Task: estimate the GW (G₀W₀@PBE) result for B3PSb2 in #156 (+2% biaxial strain in the (0001) plane).
Answer: calculated band gap 1.0 eV

Task: estimate the PBE result for Sr3Hf2SnO9 in #123 (+5.4% shear strain between [110] and [001]).
Answer: calculated band gap 2.7 eV

Task: estimate the PBE result for NbN (niobium nitride) in #109.
Answer: calculated band gap 0.3 eV
Measurements on NbN (Fm-3m) find a band gap of 0 eV (a metal, no gap).

Task: estimate the HSE06@PBE result for AlB2N3 in #8 (at 4 GPa).
Answer: calculated band gap 3.7 eV